DFT results

With DFT-r2SCAN, we obtain for AgInMg2S4 [Cm, #8] a formation enthalpy of -1.09 eV atom⁻¹.
Calculations on Br2Cl2Te [I-42m, #121] with r²SCAN+rVV10 yield a formation enthalpy of -0.60 eV atom⁻¹.
Calculations on HoSbZr [I4/mmm, #139] with r²SCAN+rVV10 yield a formation enthalpy of -0.94 eV atom⁻¹.
With DFT-PBEsol, we obtain for Pd3Ti [I4/mmm, #139] a formation enthalpy of -0.67 eV atom⁻¹. Experiment gives Pd3Ti (P63/mmc) a formation enthalpy of -260 kJ/mol.
Calculations on GeHfSeTe2 [C2/m, #12] with r²SCAN+rVV10 yield a formation enthalpy of -0.76 eV atom⁻¹.
Calculations on CsSnF3 [R3c] with DFT-r2SCAN yield a formation enthalpy of -2.67 eV atom⁻¹.
Calculations on rhombohedral β-CCuNS with r²SCAN+rVV10 yield a formation enthalpy of 0.14 eV atom⁻¹.
Calculations on BeLi7N7Zn6 [R3, #146] with DFT-HSE06 yield a formation enthalpy of -0.35 eV atom⁻¹.